| compound | symmetry | theory | result | lab value |
|---|---|---|---|---|
| K4BeAsP | R3m | PET-OMat-S (machine-learned potential) | E_f -0.4 eV/atom | - |
| α-V2O5 | Pmmn, no. 59 | MVS | theoretical smallest direct gap 2.654 eV | smallest direct gap 2.3 eV (powder, diffuse reflectance) |
| cubic Laves phase TaCo2 | - | r2SCAN | lattice constant a 6.754 angstrom; ρ_calc 12.88 g/cm³; average nearest-neighbor distance 2.525 angstrom | a = 6.72 Å (β, C15 Cu2Mg type, high-temperature phase); TaCo2 (α, MgZn2 type, P63/mmc): density 12.73 g/cm³ (X-ray density, X-ray diffraction) |
| magnesium beryllium cadmium telluride MgBeCd2Te4 | P3m1, no. 156 | PBEsol | lowest Γ-point phonon frequency excluding acoustic modes (imaginary reported as negative) 25.10 cm^-1 | - |